Calculated properties

| crystal | symmetry | system | theory | remark | result | measured |
|---|---|---|---|---|---|---|
| Li2AuTaSe2S2 | Fmm2 | - | evGW@r2SCAN | - | computed minimum vertical band gap 2.435 eV | - |
| NaCrSe2 | P-3m1, trigonal | - | r2SCAN | - | volume 20.8 Å³ per atom | NaCrSe2 (R-3m): volume = 20.34 Å³/atom (4 K, diffraction) |
| LiAgSc2Se4 | I-4, tetragonal | - | HSE06 | - | second-order elastic constant C33 48.86 GPa; second-order elastic constant C44 13.43 GPa; polycrystalline Poisson's ratio ν (Hill average) 0.384; polycrystalline longitudinal sound velocity 3.578 km s⁻¹; speed of sound (shear waves, polycrystal) 1.554 km s⁻¹; elastic-constant Debye temperature TD 173.8 K | - |
| YB | Cmcm, orthorhombic | - | HISS | - | computed band gap Eg 0.00 eV | - |
| Ti2NbCo3 | Amm2, orthorhombic | 5 GPa | PBEsol | - | lattice constant a 4.225 Å; lattice parameter b 2.651 Å; unit cell dimension c 13.84 Å; theoretical density 7.829 g/cc; nearest-neighbor distance averaged over all atoms 2.469 Å; shortest bond length from Ti to its first coordination sphere 2.394 Å | - |
| LiAgCrO4 | I-4 | +3.6% uniaxial strain along [001], other dimensions held | evGW@r2SCAN | - | computed band gap Eg 5.76 eV | - |
| MgIn2P2 | P63/mmc | - | PBEsol | - | frequency of the lowest Γ-point optical mode (negative values denote imaginary frequencies) 35.53 cm-1 | - |
| Ti2PBi | P63/mmc, hexagonal | - | PBEsol | without LO-TO splitting | highest-frequency Γ mode without LO–TO splitting 422 cm-1 | - |
| TaPt6Ni2 | C2/m, monoclinic | - | r2SCAN | - | near-Fermi-level density of states (DOS, window half-width ≈ 0.2 eV) 0.905 states/eV per atom | - |
| BeCu2SiTe4 | I-42m, tetragonal | - | r2SCAN | - | conduction-band effective mass 0.26 m₀ | - |
| Ta3MoN2 | P-3m1, trigonal | ordered, space group P-3m1, 25% unlike pairs | PET-OMAD-S (machine-learned potential) | - | volume 12.8 Å³ per atom | - |
| PtNb2S6 | P-1 | C2/m order | rev-vdW-DF2 | - | near-Fermi-level density of states (DOS, window half-width ≈ 0.4 eV) 0.451 states/eV per atom | - |